Simulation summary

Y₆Nb₃C₈ [P-31m] was studied in r2SCAN, where its magnetization M equals 0.05 μB/atom.
Within r2SCAN, NbAu₃ [I4/mmm] is found to have a magnetization M of 0.00 μB/atom.
FeCo₇Cu₂Te₂ [P-3m1] was studied in r2SCAN (remark: the magnetic order is undecided), where its magnetization M equals 1.43 μB/atom.
Within r2SCAN, Ba₅Pt₂Ga₂O₅ [P4/nmm] is found to have a magnetization M of 0.00 μB/atom.
Ta₂VB₄ [Immm] was studied in r2SCAN, where its magnetization M equals 0.00 μB/atom.
MnPt₄ [C2/m] was studied in r2SCAN, where its magnetization M equals 0.46 μB/atom.
Within r2SCAN, CrTi₄N₅ [C2/m] is found to have a magnetization M of 0.00 μB/atom.
Within r2SCAN+rVV10, Ta2PdSe6 [Cc] is found to have a magnetization M of 0.00 μB/atom.
Within r2SCAN+rVV10, SrCdAs2 [Pnma] is found to have a magnetization M of 0.00 μB/atom.
Within r2SCAN, La2YThN4 [R-3m] is found to have a magnetization M of 0.00 μB/atom.
Within r2SCAN, NaBa₂Sr₂SiS₄ [P-42m] is found to have a magnetization M of 0.00 μB/atom.
(NH₄)₆Tl₃Mg₈OsF₂₇ [R-3] was studied in HSE06, where its magnetization M equals 0.00 μB/atom.
Ti₂Mo₄In [Pnma] was studied in r2SCAN, where its magnetization M equals 0.00 μB/atom.
Within r2SCAN, LiAc₂NbO₆ [P2₁/c] is found to have a magnetization M of 0.00 μB/atom.
Within r2SCAN, Sc7GeN7 [P4/mmm] is found to have a magnetization M of 0.00 μB/atom.
Be₄PoTe₃ [Pmn2₁] was studied in r2SCAN+rVV10, where its magnetization M equals 0.00 μB/atom.
Within r2SCAN, MnFeAl2 [I4/mmm] is found to have a magnetization M of 0.00 μB/atom. When MnFeAl2 (alloy, Pm-3m) is measured, the saturation moment per atom is 0.44 μB (2 K, SQUID).
Within r2SCAN+rVV10, UO₂(SO₄) [P-1] is found to have a magnetization M of 0.00 μB/atom.
Within r2SCAN, Rb2TiO3 [C2/c] is found to have a magnetization M of 0.00 μB/atom.
Na₃Bi₂O₆ [C2] was studied in r2SCAN, where its magnetization M equals 0.00 μB/atom.
PdSn₂ [Fm-3m] was studied in r2SCAN, where its magnetization M equals 0.00 μB/atom.
MgZnO₂ [R-3m] was studied in r2SCAN, where its magnetization M equals 0.00 μB/atom.
ZnAl₂SnN₄ [I-4] was studied in r2SCAN, where its magnetization M equals 0.00 μB/atom.
YZrAs₂ [Fd-3m] was studied in r2SCAN, where its magnetization M equals 0.00 μB/atom.